DFT (PBEsol) run on ordered ZnS₀.₅Te₀.₅ (space group R3m) finished: lattice parameter a = 4.044 Å, c lattice constant = 19.85 Å
DFT (PBEsol) run on WSSe, neutral vacant Se site in a sheet, supercell of 36 atoms finished: computed width of the largest electronic gap close to EF = 1.280 eV, computed energy separation between the highest filled and lowest empty states = 1.280 eV
DFT (PBEsol) run on B1 barium sulfide, (110) surface, 11.2-Å-thick slab finished: electron affinity (EA) = 2.17 eV [lab value: BaS (cubic, Fm-3m): electron affinity = 0.84 eV (800 K)]
DFT-LDA run on baddeleyite-type NbNO (space group P21/c), (001) surface, 7.7 Å film finished: electron affinity (EA) = 5.18 eV
DFT (PBE) run on MnS (manganese(II) sulfide) (space group I-4m2), substitutional Zn impurity at the Mn site, sublattice concentration 1/16 finished: total spin moment per cell = 5 μB, maximum local spin moment = 3.868 μB
DFT (PBE) run on t-tellurium finished: computed width of the largest electronic gap close to EF = 0.221 eV, computed energy separation between the highest filled and lowest empty states = 0.221 eV [lab value: band gap = 0.33 eV (hexagonal)]
PBE+D3(BJ) run on ordered SnS₁.₅Se₀.₅ (space group C2/m) finished: E_f = -0.50 eV/atom
DFT (PBE) run on CrSr₃N₃ (space group P6₃/m), (0001) surface, 10.5-Å-thick slab (remark: doubtful) finished: nearest-neighbor distance averaged over all atoms = 2.113 Å, slab thickness between the outermost nuclei = 7.830 Å, shortest interatomic contact = 1.726 Å
revTPSS run on TiRuO4 (space group Cmmm), In substituting for Ti, 1 in 4 (remark: doubtful: it includes the strain energy of another functional's geometry) finished: substitution energy = 5.13 eV
PW91 run on YNbO₄ (yttrium niobate) (space group P2₁), substitutional Hf impurity at the Y site, sublattice concentration 1/4 (remark: doubtful: the moment doesn't fit the electron count, so bands are partly filled on this k-mesh) finished: computed width of the largest electronic gap close to EF = 2.615 eV, computed energy separation between the highest filled and lowest empty states = 0.000 eV [lab value: undoped YNbO4 (monoclinic fergusonite, C2/c): band gap = 4.56 eV (powder, 300 K, diffuse reflectance)]
PBE0@PBE run on AlGa₂P₂As (space group Cm), (010) surface, 7.8-Å-thick slab finished: computed energy band gap = 2.56 eV
DFT (PBE) run on Sn₂ZrS₆, 2D sheet finished: lattice parameter a = 3.689 Å, b-axis length = 19.34 Å, out-of-plane distance between the outermost atoms = 2.970 Å
r2SCAN meta-GGA run on cubic spinel cadmium chromite, substitutional Ga impurity at the Cd site, sublattice concentration 1/4 finished: lattice parameter a = 8.587 Å, average nearest-neighbor distance at the 4-coordinate dopant site = 1.927 Å, relative change in mean atomic volume = -1.723 %
SevenNet-l3i5 (machine-learned potential) run on GaAl4P2Sb3 (space group R3m) (remark: without LO-TO splitting) finished: maximum zone-center phonon frequency (no LO-TO splitting) = 395 1/cm
r2SCAN meta-GGA run on AgAsO₂ (space group C2), (001) surface, 18.9-Å-thick slab finished: ionization energy = 5.25 eV
DFT (PBEsol) run on Pt₂Mo (space group Immm), (001) surface, 8.3-Å-thick slab finished: surface formation energy = 2.66 J/m^2
DFT-LDA run on HfP (hafnium phosphide) (space group Fm-3m), (001) surface, 15.7-Å-thick slab (remark: doubtful: it includes the strain energy of another functional's geometry) finished: surface formation energy = 1.11 J/m^2
rev-vdW-DF2 run on W3MoSe8 (space group P-6m2), neutral Mo-on-Se antisite (site 2 of 4), 36-atom cell, from the pure elements finished: defect formation enthalpy ΔHf = 4.85 eV
DFT (PBE) run on ordered Sc₀.₆Ga₀.₄N (space group C2/m) finished: average electron effective mass = 0.48 m_0
PBE+D3 run on gallium antimonide-I, neutral vacant Sb site, supercell of 32 atoms finished: computed energy separation between the highest filled and lowest empty states = 0.000 eV
TPSS run on CuAuO (space group Cmme), neutral Cu self-interstitial, 24-atom cell, μi = μi(pure element) (remark: doubtful: it includes the strain energy of another functional's geometry) finished: defect formation enthalpy ΔHf = 1.25 eV
r2SCAN+SOC run on CuAl3 (space group P4/mmm), In substituting for Al (next to 12 Al), 1 in 24 (remark: doubtful: it includes the strain energy of another functional's geometry) finished: substitution energy = 0.78 eV
DFT (PBE) run on Ti₃O₅ (trititanium pentoxide) (space group Cmcm), (001) surface, 5.0-Å-thick slab finished: computed energy band gap = 0.83 eV [lab value: bulk Ti3O5 (C2/m): band gap = 0.14 eV]
PET-OMat-S (machine-learned potential) run on NaBiSSe (space group R3m), (11-20) surface, 4.1 Å film finished: surface formation energy = 0.22 J/m^2